Computed values

| Formula | Space group | System | observed | Functional | Volume [Å3/atom] |
|---|---|---|---|---|---|
| hafnium zirconium titanium oxide (HfZrTi2O8) | C222, orthorhombic | +1% uniaxial strain parallel to [010] | - | PET-OMat-S (machine-learned potential) | 13.1 |
| Mg3CTe | Pm-3m, cubic | under biaxial strain of +1.6% in the (001) plane | - | PBEsol | 18.1 |
| C15 Laves phase BaPd2 | Fd-3m | - | - | PET-OMat-S (machine-learned potential) | 22.3 |
| MnSeTe | P21/c | +1.2% uniaxial strain along [001] | - | PBEsol | 19.7 |
| GeSi3O8 | P321, trigonal | P321 ordering, 50% unlike pairs | - | PBEsol | 16.3 |
| 2H-WS2 | - | - | volume = 17.68 Å³/atom (diffraction) | r2SCAN+rVV10+SOC | 18.1 |
| tantalum tungsten selenide (TaWSe4) | C2/m, monoclinic | +3% uniaxial strain parallel to [001] | - | PBE+D3(BJ) | 20.9 |
| BaAl4 | I4/mmm | at 1 GPa | - | SCAN | 23.0 |
| Al2SrB2O7 | R32, rhombohedral | - | volume = 13.84 Å³/atom (diffraction) | PBEsol | 14.0 |
| willemite-II Si3N4 | - | under biaxial strain of +3% in the (111) plane | unstrained Si3N4 (P63/m): volume = 10.40 Å³/atom (295 K, diffraction) | BLYP | 10.6 |
| titanium phosphide (TiP) | Fm-3m, cubic | - | - | PBEsol | 15.0 |
| Heusler MnCo2Sb | Fm-3m | - | - | SevenNet-l3i5 (machine-learned potential) | 13.7 |
| cadmium zinc sulfide (CdZnS2) | P-4m2, tetragonal | - | - | PBE | 23.0 |
| indium aluminum antimonide (InAl2Sb3) | Cm, monoclinic | Cm ordering, 44% unlike pairs | - | PBE | 32.2 |
| 6H-ZnS | - | - | ZnS (16-layer polytype, P63mc): volume = 19.78 Å³/atom (diffraction) | Stillinger-Weber (force field) | 19.7 |
| indium iron oxide (InFe3O6) | R3, rhombohedral | - | - | PBEsol | 10.4 |
| Cu | Fm-3m | - | volume = 11.81 Å³/atom (diffraction) | PBE | 12.1 |
| Ni4SiGe | P-6m2, hexagonal | - | - | RPBE | 11.8 |
| actinium hydride (AcH2) | Fm-3m, cubic | -0.75% uniaxial strain parallel to [111] | - | SevenNet-l3i5 (machine-learned potential) | 17.1 |
| tungsten selenide (WSe3) | Pm-3m, cubic | - | - | PBEsol | 29.2 |
| zirconium titanium oxide (ZrTiO4) | I-4m2, tetragonal | - | - | CHGNet 0.3.0 (machine-learned potential) | 13.3 |
| Ga2PSb | P4/mmm | - | - | WC | 20.2 |
| aluminum gallium oxide (Al3GaO6) | Cm, monoclinic | - | - | r2SCAN | 9.7 |
| cadmium zinc telluride (CdZnTe2) | P3m1, trigonal | under biaxial strain of +2% in the (0001) plane | - | PBE | 33.8 |
| Ga2TeSe | R3m, rhombohedral | - | - | PBE+D3(BJ) | 27.2 |
| Heusler AlNi2Mn | - | - | - | LDA | 11.2 |
| Te-I | - | under biaxial strain of +1.5% in the (11-20) plane | unstrained Te (P3121): volume = 34.00 Å³/atom (diffraction) | PBEsol+D3(BJ) | 30.5 |
| tungsten molybdenum sulfide (WMoS4) | Cm, monoclinic | under biaxial strain of -3.6% in the (100) plane | - | PET-OMAD-S+D3(BJ) (machine-learned potential) | 15.4 |
| gallium bismuth oxide (GaBiO4) | P3121, trigonal | under biaxial strain of -1.5% in the (0001) plane | - | SevenNet-l3i5+D3(BJ) (machine-learned potential) | 14.8 |
| rutile GeO2 | P42/mnm, tetragonal | -0.8% uniaxial strain parallel to [100] | unstrained GeO2 (P42/mnm): volume = 9.26 Å³/atom (diffraction) | PBE | 9.7 |
| AlN | Fm-3m | - | AlN (P63mc): volume = 10.43 Å³/atom (diffraction) | PBE+D3 | 8.3 |
| Hg2SSe | P3m1, trigonal | - | - | Stillinger-Weber (force field) | 26.6 |